First-principles data

compound	symmetry	case	experiment	functional	remark	result
NaBiPI	R3m	on the lattice of AgBiPI	-	PET-OMat-S (machine-learned potential)	-	lowest q = 0 optical phonon frequency ν_opt (minus sign if imaginary) 67.81 cm⁻¹
ZrTaHf2N4	R-3m	-	-	PET-OMAD-S (machine-learned potential)	without LO-TO splitting	highest phonon wavenumber at q = 0 (without LO–TO splitting) 574 cm⁻¹
Na2GeO3	Cmc2_1	under 5 GPa	-	AM05	-	hole conductivity effective mass (directional harmonic mean) 3.195 m_e
Sc4Sb2O	I4/mmm	-	-	MACE-MPA-0 (machine-learned potential)	without LO-TO splitting	highest phonon wavenumber at q = 0 (without LO–TO splitting) 472 cm⁻¹
InGaN2	Pmc2_1	+1.5% axial strain along [010] at fixed cross-section	-	GFN1-xTB (tight binding)	-	strain-induced change in total energy 1.438 meV atom⁻¹; uniaxial stress σ (positive in tension) 2.046 GPa
Eu3CdO4	Pm-3m	-	-	r²SCAN	-	total magnetic moment per atom 2.6 μ_B/atom
Nb4C3Si	P6_3/mmc	-1% [0001] uniaxial strain	-	PBEsol	doubtful	density of states N(E) averaged over approximately EF ± 0.4 eV 0.394 states/eV per atom; strain-induced change in total energy 0.892 meV atom⁻¹
In2AlSbAs2	Imm2	constrained to the In2GaSbAs2 lattice	-	PBEsol	-	average nearest-neighbour interatomic distance 2.551 Å; average of the 4 shortest interatomic distances from the Al site 2.556 Å
AlBNP	Cm	-	-	r²SCAN	doubtful: it includes the strain energy of another functional's geometry	formation energy per atom -0.5 eV/atom
MoSSe	P-3m1	(0001) biaxial strain, ε = -1.5%	-	PBE+D3(BJ)	-	cell parameter a 3.164 Å; length of lattice vector c 12.48 Å; volumetric mass density 6.353 g/cc; average nearest-neighbour interatomic distance 2.434 Å; shortest Mo nearest-neighbour distance 2.394 Å; maximum first-shell Mo–neighbour separation r_max 2.515 Å
AgNiSbBr	R3m	under 4.5 GPa	-	PBE	-	cell parameter a 3.544 Å; length of lattice vector c 22.91 Å; volumetric mass density 7.362 g/cc; average nearest-neighbour interatomic distance 2.554 Å; average of the 3 shortest interatomic distances from the Sb site 2.540 Å
Sn2CSi5	Cmm2	-0.75% [010] uniaxial strain	-	PET-OMat-S (machine-learned potential)	-	volume per atom 21 Å³ per atom
LaMnSi2	Cmcm	-3% biaxial strain in the (100) plane	unstrained LaMnSi2 (Cmcm): volume = 18.86 Å³/atom (293 K, diffraction)	PET-OMat-S (machine-learned potential)	-	volume per atom 18 Å³ per atom
Au2SnCO	Amm2	-	-	MACE-MPA-0 (machine-learned potential)	-	formation energy per atom 0.3 eV/atom
rock-salt CsF	Fm-3m	+3% biaxial strain in the (001) plane, other dimensions held	-	GW (G0W0 from PBE)	-	calculated minimum direct energy gap 8.425 eV
Mg2Cu3Ag	R-3m	-	-	SevenNet-0 (machine-learned potential)	-	formation energy per atom -0.1 eV/atom
ScInSb2Se6	-	nanosheet	-	PBEsol	doubtful	ionization potential 5.3 eV
Ca2RuMnO6	P21/c	-	-	PBE+U	-	volume per atom 12 Å³ per atom
MnRhCd2	Fm-3m	-	-	MACE-MPA-0 (machine-learned potential)	doubtful: the cell is unstable against strain in DFT	elastic constant C11 83.78 GPa; elastic constant C12 104.9 GPa; elastic constant C44 79.72 GPa
CuInSn2O6	R3	-	-	PBE	-	volume per atom 13 Å³ per atom
InAlSe3	R-3	-	-	r²SCAN	-	volume per atom 23 Å³ per atom
Li2SbNbO6	R-3	-	-	HSE06@PBE	-	calculated minimum direct energy gap 5.243 eV
CoNiGeSi	Pm	+2% [001] uniaxial strain	-	PBEsol	-	maximum first-shell Ge–neighbour separation r_max 2.623 Å; mean transverse normal strain -0.740 %
TaNbC2	R-3m	-	-	PBE	-	cell parameter a 3.168 Å; length of lattice vector c 15.54 Å; volumetric mass density 10.99 g/cc; average nearest-neighbour interatomic distance 2.236 Å; shortest Ta nearest-neighbour distance 2.231 Å; maximum first-shell Ta–neighbour separation r_max 2.231 Å